Computed values

Na2PtH6 (Fm-3m), (110) surface, 7.7 Å film by DFT (PBEsol) -> IP 6.1 eV
CaF₂ (Pnma), (010)-oriented surface, 8.9 Å thick film by DFT (PBEsol) -> electron affinity 1.1 eV
orthorhombic GdScO₃, (001)-oriented surface, 5.4 Å thick film by DFT (PBEsol) -> IP 5.7 eV
SrCdGeTe₄, thin film exposing the (100) face, approximately 13 Å thick, indexed in the ordered unit cell, with Se on the outermost Te sites by DFT (PBE) -> calculated Eg 0.7 eV
nisbite (NiSb₂), (100)-oriented surface, 10.4 Å thick film by DFT (PBE) -> vacuum work function 4.4 eV
Zr₂N (P4₂/mnm), (001)-oriented surface, 6.6 Å thick film by DFT (PBEsol) -> nearest-neighbor distance averaged over all atoms 2.134 Å, film thickness measured between the outermost atomic centers 4.700 Å, shortest interatomic distance 2.041 Å
NiCu₂Al₃ (P3̄m1), (101̄0)-oriented surface, 14.3 Å thick film by optB86b-vdW (remark: doubtful: it includes the strain energy of another functional's geometry) -> surface energy per unit area 1.5 J/m2
CuCr2Se4 (I41/amd) by DFT (PBE) -> average DOS within approximately ±0.4 eV of the Fermi level 0.362 states/eV per atom, near-EF spin polarization 63.66 %, maximum local spin moment 2.837 Bohr magnetons; vs expt.: CuCr2Se4 (spinel, Fd-3m): ordered moment = 2.8079 μB (for Cr, 4.2 K, B site)
ordered Pt₂Ge₀.₅Si₀.₅ (Cmmm) by r2SCAN meta-GGA -> length of lattice vector a 5.609 Å, unit-cell parameter b 6.092 Å, c 5.630 Å
ZrSnTe4 (P-3m1), In substituting for Sn, 1 in 4 by rVV10 -> substitution energy -0.1 eV
ZnGeN₂ (P3m1), (112̄0)-oriented surface, 6.4 Å thick film by DFT (PBE) -> IP 5.4 eV
Li₂AgAl (F4̄3m) by r2SCAN meta-GGA -> length of lattice vector a 6.252 Å; vs expt.: a = 6.35 Å (diffraction)
HfTaC₂ (P4/mmm), neutral Hf_Ta, cell size N_atoms = 32 by r2SCAN meta-GGA -> average DOS within approximately ±0.4 eV of the Fermi level 0.203 states/eV per atom
ZrSiC₂ (P6₃mc), (112̄0)-oriented surface, 4.9 Å thick film by DFT (PBEsol) (remark: doubtful: the cells may differ in a second way, such as a distortion that only some of them made, so their differences needn't come from the stated change) -> nearest-neighbor distance averaged over all atoms 1.912 Å, shortest interatomic distance 1.786 Å
SnSi₃CGe₃ (Cm), (010)-oriented surface, 9.5 Å thick film by DFT (PBEsol) -> vacuum work function 4.6 eV
TiSb2, (101) film, about 11 Å thick by r2SCAN meta-GGA -> vacuum work function 4.4 eV
HfSiO4 (Cmmm) by DFT (PBE) -> enthalpy of formation -2.9 eV per atom; vs expt.: HfSiO4 (I41/amd): formation enthalpy = -2050 kJ/mol (powder, 298 K, drop solution calorimetry)
Cu₃Sn (P6₃/mmc), (0001)-oriented surface, 8.6 Å thick film by DFT (PBE) -> vacuum work function 4.4 eV
Na₃LiB₄O₈ (P1) by DFT (PBEsol) -> mean atomic volume 12 Å^3/atom
ScGeSbTe₄ (R3m), 2D slab, 1L by rev-vdW-DF2 -> enthalpy of formation -0.3 eV per atom
NbTaS2Se2 (P3m1), As substituting for S (next to 3 Ta), 1 in 8 by vdW-DF2 -> average DOS within approximately ±0.4 eV of the Fermi level 0.614 states/eV per atom
ZnSiO3 (P-1) by HSE06@PBE -> calculated widest band gap in the vicinity of the Fermi level 5.110 eV, calculated energy separation between the highest filled and lowest empty states 5.110 eV
AuAg₂ (P3̄m1) by revPBE -> mean atomic volume 19 Å^3/atom
In₂GaNAs₂ (Imm2), (100)-oriented surface, 3.9 Å thick film by r2SCAN meta-GGA -> IP 5.5 eV